Task: estimate the DFT (PBE) result for TaTiPb2O6 in P4/mmm, no. 123 (-0.8% uniaxial deformation along [110]) (remark: doubtful).
Answer: net magnetization 0.06 Bohr magnetons per atom

Q: What does GFN1-xTB (tight binding) give for In4PAs3 in P3m1?
A: The volume is 27.6 Å^3/atom.

Task: estimate the revPBE+SOC result for WMgSr2O6 in I4/m, no. 87 ((001)-plane biaxial strain: -3%) (remark: doubtful).
Answer: electron band mass 1.43 m₀

Task: estimate the MACE-MPA-0+D3(BJ) (machine-learned potential) result for MnSe in Cmc21 (-2% uniaxial strain along [010]) (remark: doubtful).
Answer: strain-induced change in total energy 0.930 meV/atom and σ (uniaxial, tension positive) -0.562 GPa

Task: estimate the PBE+D3(BJ) result for Mg2GeSiO6 in Cc (+1.5% shear strain between [100] and [010]).
Answer: theoretical direct band gap 3.756 eV

Task: estimate the DFT (r2SCAN) result for VNbTaN3 in P3m1, no. 156 (+3% strain along the [0001] axis, no transverse cell relaxation).
Answer: theoretical band gap 0.00 eV

Q: What does PET-OMat-S (machine-learned potential) give for Bi2MnSr in P4/nmm, no. 129?
A: The formation energy per atom is -0.26 eV/atom.

Q: What does DFT (PBEsol) give for KP2 in Fd-3m, no. 227 (remark: doubtful)?
A: The formation energy per atom is -0.01 eV/atom.

Q: What does DFT (PBEsol) give for YGa4InN6 in P3m1, no. 156 (under biaxial strain of -1.5% in the (0001) plane, other dimensions fixed)?
A: The hole conductivity effective mass (directional harmonic mean) is 0.620 m₀, the strain-induced change in total energy is 6.879 meV/atom and the mean in-plane stress σ∥ (positive = tensile) is -5.674 GPa.

Q: What does PET-MAD-S 1.6 (machine-learned potential) give for MoTi in Pm-3m, no. 221?
A: The formation energy per atom is -0.07 eV/atom.

Task: estimate the GFN1-xTB (tight binding) result for a sheet of WS2 (+0.5% uniaxial strain along a shortest lattice vector).
Answer: strain-induced change in total energy 0.255 meV/atom and 2D uniaxial stress σ (positive in tension) 0.547 N/m

Q: What does LDA (VWN) give for NiAl2 in Fm-3m?
A: The electronic DOS in a window of about ±0.2 eV centered on the Fermi energy is 0.429 states/eV per atom and the ⟨vF⟩ is 8.983 10⁵ m/s.

Task: estimate the GFN1-xTB (tight binding) result for Ge4SnC3 in P3m1, no. 156.
Answer: theoretical band gap 0.00 eV

Task: estimate the DFT (r2SCAN) result for ordered Ge0.875Si0.125 in P3m1, no. 156 ((0001)-plane biaxial strain: +1%).
Answer: volume 22.9 Å^3/atom

Task: estimate the DFT (LDA) result for ordered NaMg0.5Zn0.5 in P63/mmc, no. 194 (cell parameters taken from Na2MgCd).
Answer: electronic DOS in a window of about ±0.2 eV centered on the Fermi energy 0.495 states/eV per atom

Q: What does DFT (LDA) give for Zn4CdCoO6 in R3, no. 146?
A: The formation energy per atom is -1.44 eV/atom.

Task: estimate the PET-OMAD-S (machine-learned potential) result for PtPdSi2 in Pmn21, no. 31 (under biaxial strain of +3% in the (001) plane, other dimensions fixed).
Answer: strain-induced change in total energy 28.58 meV/atom and mean in-plane stress σ∥ (positive = tensile) 9.720 GPa

Q: What does DFT (PBEsol) give for ordered Mg0.25Zn0.75S in P3m1, no. 156 ((0001)-plane biaxial strain: +1.5%)?
A: The lowest zone-center optical phonon frequency (negative if imaginary) is 51.82 cm⁻¹.

Task: estimate the PBE+D3(BJ) result for 4H-SnS2 in P63mc, no. 186 (under biaxial strain of +1.6% in the (0001) plane, other dimensions fixed).
Answer: lowest zone-center optical phonon frequency (negative if imaginary) 27.50 cm⁻¹ and mean electronic dielectric constant ε∞ 7.896
As measured, unstrained SnS2 (P-3m1) has an electronic permittivity of 7.6 (in the basal plane).

Task: estimate the DFT (PBEsol) result for InSc4Y2N7 in I4mm, no. 107 (applied [100]–[001] shear of +1.5%).
Answer: average nearest-neighbour interatomic distance 2.220 Å, minimum distance from Sc to its nearest neighbors 2.138 Å and maximum first-shell bond length around scandium 2.447 Å

Task: estimate the DFT (r2SCAN) result for ZrSiN2O in Cc, no. 9 (cell parameters taken from GeSiN2O).
Answer: average nearest-neighbour interatomic distance 1.700 Å and average Zr-site bond length (4 nearest neighbors) 2.052 Å

Q: What does PET-OMat-S (machine-learned potential) give for a freestanding sheet of InI?
A: The average in-plane Young's modulus Y2D is 11.30 N/m.

Q: What does PBE+D3(BJ) give for ZnO in P63/mmc, no. 194?
A: The formation energy per atom is -1.18 eV/atom.
As measured, ZnO (hexagonal, P63mc) has a formation enthalpy of -350.5 kJ/mol, or -1.816 eV/atom (298 K).

Task: estimate the PBE+D3(BJ) result for SnSSe in P3m1, no. 156 (ordered, space group P3m1, 10% unlike pairs).
Answer: formation energy per atom -0.45 eV/atom

Q: What does DFT (PBEsol) give for AuSi4 in Ccce?
A: The cell length a is 5.591 Å, the b lattice parameter is 10.14 Å, the unit-cell edge length c is 5.638 Å, the ρ_calc is 6.430 g cm⁻³ and the average nearest-neighbour interatomic distance is 2.450 Å.

Task: estimate the PBE+D3(BJ) result for TiS2 in P-3m1.
Answer: volume 18.0 Å^3/atom
Measurements on it find a volume of 19.14 Å³/atom (diffraction).

Task: estimate the DFT (PBEsol) result for ordered CaCl1.5Br0.5 in P-6m2, no. 187.
Answer: electron band mass 0.49 m₀

Q: What does EAM (force field) give for hexagonal close-packed Al (remark: without LO-TO splitting)?
A: The ω_max(Γ) is 290 cm⁻¹.

Q: What does DFT (PBEsol) give for ordered Zr0.5Hf0.5Si in P21/m, no. 11?
A: The formation energy per atom is -0.96 eV/atom.

Task: estimate the DFT (PBE) result for InTaScC in P-3m1, no. 164 (ordered, space group P3m1, 0% unlike pairs).
Answer: theoretical band gap 0.00 eV

Q: What does r2SCAN+D3(BJ) give for ordered MoS0.25Se1.75 in Pm, no. 6 ((001)-plane biaxial strain: +3%)?
A: The cell length a is 5.858 Å, the b lattice parameter is 3.383 Å, the unit-cell edge length c is 12.78 Å, the ρ_calc is 6.353 g cm⁻³, the average nearest-neighbour interatomic distance is 2.517 Å and the minimum distance from S to its nearest neighbors is 2.427 Å.

Task: estimate the DFT (PBE) result for NbN in I41md, no. 109.
Answer: elastic stiffness constant C33 608.5 GPa, elastic stiffness constant C44 209.8 GPa, isotropic Poisson ratio (VRH) 0.203, longitudinal sound speed in the polycrystalline material 8.766 km/s, transverse sound velocity vt of the polycrystalline aggregate 5.352 km/s and Debye temperature from elastic wave velocities 792.3 K
Measurements on NbN (hexagonal epsilon-NbN, P63/mmc) find a Poisson's ratio of 0.272 (ceramic, 300 K, ultrasonic interferometry), a longitudinal speed of sound of 8.77 km/s (ceramic, 300 K, ultrasonic interferometry) and a transverse speed of sound of 4.91 km/s (ceramic, 300 K, ultrasonic interferometry). Measurements on NbN (phase not stated) find a Debye temperature of 309 K.